At the MS0 level, Fr₂SbIBr₄ in I4mm, #107 shows a computed band gap of 2.69 eV.
At the HISS+SOC level, CsLiZnTe2 in I-4m2 shows a computed band gap of 2.41 eV.
According to HSE06, BaSnWO₆ in P312, #149 has a computed band gap of 3.92 eV.
According to r²SCAN, trigonal MnLaSbO$_{6}$ in P312 (-1% biaxial strain in the (10-10) plane) has a computed band gap of 2.64 eV.
At the optPBE-vdW level, monoclinic AgScSSe in Cm (-3% biaxial strain in the (010) plane, other dimensions held) shows a computed band gap of 0.67 eV.
At the HSE06 level, tetragonal CoSc$_{2}$Mg$_{2}$ in I4/mmm shows a computed band gap of 0.00 eV.
According to r²SCAN, CuSi2P3 in Imm2 (at 12 GPa) has a computed band gap of 0.00 eV.
According to MS2, NbO in P-6m2 has a computed band gap of 0.00 eV. Experimentally, NbO (Pm-3m) has a band gap of 0 eV (a metal, no gap).
According to vdW-DF, rhombohedral GaPdSrBa in R3m (remark: doubtful: it relaxed to a cell whose proportions differ from the given one's by over 8%) has a computed band gap of 0.00 eV.
At the RS-DDH+SOC level, trigonal Pt$_{2}$Hf$_{3}$SSe$_{9}$ in P3m1 (-0.5% uniaxial strain along [1-100]) shows a computed band gap of 0.55 eV.
According to N12, monoclinic Ti$_{2}$InTlO$_{7}$ in C2 has a computed band gap of 2.25 eV.
According to r²SCAN, rhombohedral In$_{2}$Sc$_{2}$S in R-3m (-1% uniaxial strain along [11-20]) has a computed band gap of 0.00 eV.
At the PBE0 level, rhombohedral Te$_{4}$O$_{9}$ in R-3 shows a computed band gap of 4.28 eV.
At the HISS level, tetragonal Hg$_{4}$MgSe$_{5}$ in I-4m2 shows a computed band gap of 0.75 eV.
At the HSE06 level, rhombohedral GeSe in R3m shows a computed band gap of 0.46 eV. Experiment gives GeSe (orthorhombic) a band gap of 1.2 eV (approximate value).
According to HSE06, cubic PbIrZrLi in F-43m has a computed band gap of 2.05 eV.
At the optPBE-vdW level, TaNbWMo in I4/mmm (-1.5% biaxial strain in the (001) plane, other dimensions held) shows a computed band gap of 0.00 eV.
According to HSEsol, monoclinic Sc$_{2}$GeSe in C2/m has a computed band gap of 0.00 eV.
At the HSE06 level, PbSnTeSe in P21/m (+3.6% shear strain between [100] and [010]) shows a computed band gap of 0.51 eV.
At the HSE06 level, V6Mo in R-3 (+3% biaxial strain in the (0001) plane, other dimensions held) shows a computed band gap of 0.00 eV.
At the HSE06+D3(BJ) level, monoclinic PbZr$_{2}$GeS$_{6}$Se$_{2}$ in Cm (+1% biaxial strain in the (100) plane) shows a computed band gap of 1.15 eV.
At the HSE06 level, Ge3InGaTe6 in R3m (on the lattice of Ge3BiGaTe6) shows a computed band gap of 0.00 eV.
At the LDA level, orthorhombic Al$_{2}$NP in Pmn2$_{1}$ (at 12 GPa) shows a computed band gap of 0.00 eV.
At the HSE06 level, tetragonal Ru$_{2}$SrSi$_{2}$ in I4/mmm shows a computed band gap of 0.00 eV.
According to PBEsol+U, orthorhombic CdSr$_{2}$O$_{3}$ in Immm (on the lattice of Ca2CdO3) has a computed band gap of 0.50 eV.
According to HSE06, rhombohedral SrSb$_{2}$SnO$_{6}$ in R3 has a computed band gap of 4.20 eV.
At the r²SCAN level, monoclinic NbOCl$_{2}$Br in C2/m shows a computed band gap of 2.49 eV.
According to sX-LDA, InAl4SbAs4 in Imm2 (+1% biaxial strain in the (001) plane) has a computed band gap of 1.23 eV.
At the PBEsol level, monoclinic Al$_{2}$ZnSeS$_{3}$ in Cm shows a computed band gap of 2.49 eV.
According to HISS, L12 InPt$_{3}$ in Pm-3m has a computed band gap of 0.00 eV. Measurements on InPt3 (Pm-3m) find a band gap of 0 eV (Cu3Au type, a metal, no gap).
At the CAM-B3LYP level, rhombohedral Zn$_{5}$HgCdS$_{7}$ in R3m shows a computed band gap of 4.59 eV.
According to LDA, In2GaSb3 in Cmc21 has a computed band gap of 0.00 eV.